YBaSe₂F in No. 123 | PET-MAD-S 1.6 (machine-learned potential) | enthalpy of formation: -2.90 eV/atom
Rh₂MgCaO₂ in No. 69 | HISS | electronic density of states near the Fermi level (within about 0.4 eV): 0.257 states/eV per atom
Sn₂GeSi in No. 115 | MACE-MPA-0 (machine-learned potential) | Voigt–Reuss–Hill shear modulus: 23.58 GPa | E_VRH: 62.81 GPa | C11: 97.87 GPa | C12: 38.21 GPa | C13: 51.07 GPa | C33: 83.30 GPa
YIn₃Sc₃N₇ in No. 160 | PBEsol | lowest q = 0 optical phonon frequency ν_opt (minus sign if imaginary): 60.16 cm-1 | relative permittivity εr (electronic contribution, averaged over directions): 9.220 | κph(300 K) perpendicular to the c axis: 9.291 W/mK | long-wavelength index of refraction (isotropic average): 3.036
Na2WO4 in I-42m | PET-OMat-S (machine-learned potential) | volume: 20.0 Å^3/atom; vs measured: Na2WO4 (Fd-3m): volume 13.59 Å³/atom (298 K, diffraction)
magnesium sulfate in No. 63 | PET-OMAD-S (machine-learned potential) | K0: 70 GPa; vs measured: bulk modulus 64.11 GPa (neutron powder diffraction to 6.4 GPa at room temperature)
Al₅GaAs₆ in No. 115, lattice parameters set to GaAl₅P₆ values | HSE06 | computed direct band gap: 1.904 eV
gamma-TaNO, biaxial ε∥ = -1.6%, (001) plane | CHGNet 0.3.0+D3(BJ) (machine-learned potential) | volume: 13.2 Å^3/atom; vs measured: unstrained TaNO (C2/m): volume 13.51 Å³/atom (diffraction)
Ag₂MgSiS₄ in No. 111 | PET-OMat-S (machine-learned potential) | enthalpy of formation: -0.64 eV/atom
ZnCuSr₂O₄ in No. 123 | r²SCAN-L | electronic density of states near the Fermi level (within about 0.2 eV): 0.087 states/eV per atom
NiAgCu3 in Imm2, -1.5% biaxial strain in the (001) plane | MS1 | electronic density of states near the Fermi level (within about 0.2 eV): 0.467 states/eV per atom
TiGeSi₂O₈ in No. 71, biaxial ε∥ = +0.8%, (001) plane | r2SCAN | lowest q = 0 optical phonon frequency ν_opt (minus sign if imaginary): 130.3 cm-1 | relative permittivity εr (electronic contribution, averaged over directions): 4.410 | long-wavelength index of refraction (isotropic average): 2.100
Y2SnS in R-3m | PBEsol | D_calc: 5.700 g cm⁻³ | mean distance to the closest neighbouring atom: 2.812 Å | cell length a: 3.817 Å | lattice parameter c: 22.76 Å | average distance from the Sn site to its 6 nearest neighbors: 3.131 Å
WV₂HfO₁₀ in No. 75 | r2SCAN (remark: doubtful) | direction-averaged hole mass mh (harmonic mean): 0.589 m_0
GaTlCs₂Cl₆ in No. 225 | rVV10 | volume: 31.4 Å^3/atom
InCu₃ in No. 139 | RPA@r²SCAN | enthalpy of formation: -0.02 eV/atom
TaLaPbSrO₆ in No. 8 | HSE06 | average distance from the Pb site to its 5 nearest neighbors: 2.571 Å
Pd₆ZrSb in No. 123 | PET-OMAD-S (machine-learned potential) | lowest q = 0 optical phonon frequency ν_opt (minus sign if imaginary): 78.40 cm-1
HfTi2ZrN4 in P3m1, on the lattice of HfTi2MoN4 | r2SCAN | electronic density of states near the Fermi level (within about 0.2 eV): 0.339 states/eV per atom
ZnNa₂KH₅ in No. 71 | r²SCAN+D4 | low-frequency dielectric constant: 13.1
Ba₂SH₂ in No. 164, at 4.5 GPa | PBEsol | low-frequency dielectric constant: 9.8
TiZr₂HfN₄ in No. 187 | PET-MAD-S 1.6 (machine-learned potential) | lowest q = 0 optical phonon frequency ν_opt (minus sign if imaginary): 116.7 cm-1
TiHfOS in No. 160 | LDA | electronic density of states near the Fermi level (within about 0.2 eV): 0.478 states/eV per atom | average electron speed at the Fermi level: 4.017 10⁵ m/s
zirconium tungstate in No. 164 | r²SCAN+rVV10 (remark: doubtful: it relaxed to a cell whose proportions differ from the given one's by over 8%) | enthalpy of formation: -2.65 eV/atom
CdZnHgSe₃ in No. 9, uniaxial strain ∥ [010]: +2%, transverse dimensions constant | Stillinger-Weber (force field) | lowest q = 0 optical phonon frequency ν_opt (minus sign if imaginary): 59.76 cm-1
CaAl2Se4 in I422 | HSE06+BSE | BSE refractive index at 589 nm: 2.687
titanium diselenide in No. 60, biaxial ε∥ = -0.8%, (001) plane | PET-OMAD-S (machine-learned potential) | elastic strain energy: 1.044 meV/atom | average of the two in-plane principal stresses (tension taken as positive): -1.033 GPa
SnPdAg in No. 166 | HSE06 (remark: doubtful: it includes the strain energy of another functional's geometry) | enthalpy of formation: -0.30 eV/atom
Ca2ZnTe3 in P6322 | HSE06 | maximum phonon frequency at Γ (simulation cell): 246.5 cm-1
GaInAg₂Te₄ in No. 121 | PET-OMat-S (machine-learned potential) | volume: 33.4 Å^3/atom
InGaAlSbP4 in Pm | HSE06 | computed energy gap: 0.00 eV
β-Li3N in P63/mmc | rSCAN | computed energy gap: 1.75 eV; vs measured: Li3N (P6/mmm): band gap 2.2 eV (300 K)